Formula, Space group, System, Theory, Remark, Result, experiment
TiSi, Cmmm, "(010) surface, 8.2 Å film", GGA-PBEsol, -, E_surf 1.40 J m⁻², -
GaTlSeTe(100) slab, P4/mbm, 12.7 Å thick, GGA-PBE, -, ⟨dNN⟩ 2.723 angstrom; slab thickness between the outermost nuclei 11.34 angstrom; min. internuclear distance 2.441 angstrom, -
alpha-platinic oxide, P6₃mc, "sheet, 2-layer slab", PBE+D3(BJ), -, cleavage energy 0.48 J m⁻², -
WTi₃CN, Imm2, -, r2SCAN+SOC, -, electronic density of states near the Fermi level (within about 0.4 eV) 0.462 states/eV per atom, -
ZrO2, P42/nmc, "(100) surface, 9.1 Å film", revTPSS, -, calculated bandgap energy 3.01 eV, "bulk ZrO2 (tetragonal, P42/nmc): band gap = 5.8 eV"
Ba₄SiGe₃O₁₂, P1, -, GGA-PBEsol, -, electron effective mass m* 0.43 mₑ, -
beta-indium(II) selenide, -, "sheet, 3-layer slab", r2SCAN+D3(BJ)-ATM, -, calculated minimum direct energy gap 1.302 eV, "InSe (P63/mmc): band gap = 1.34 eV (as the energy of the lowest free exciton, at 17 K, by optical absorption, on a single crystal)"
VN (vanadium(III) nitride), P6₃mc, "(11-20) surface plane, 8.9 Å thick", BLYP, -, E_surf 1.20 J m⁻², -
CsCl-type MnNi(110) slab, -, 10.1 Å thick, vdW-DF2, doubtful: it includes the strain energy of another functional's geometry, E_surf 1.52 J m⁻², -
C54 titanium digermanide(100) slab, Fddd, 8.7 Å thick, r²SCAN, -, E_surf 1.52 J m⁻², -
InCuSSe(11-20) slab, P3m1, 8.0 Å thick, GGA-PBE, -, ⟨dNN⟩ 2.392 angstrom; slab thickness between the outermost nuclei 6.872 angstrom; min. internuclear distance 2.327 angstrom, -
In₂Te₃ (indium sesquitelluride), R-3m, "sheet, 1 ML", LDA (VWN)+SOC, -, electronic density of states near the Fermi level (within about 0.2 eV) 0.438 states/eV per atom, -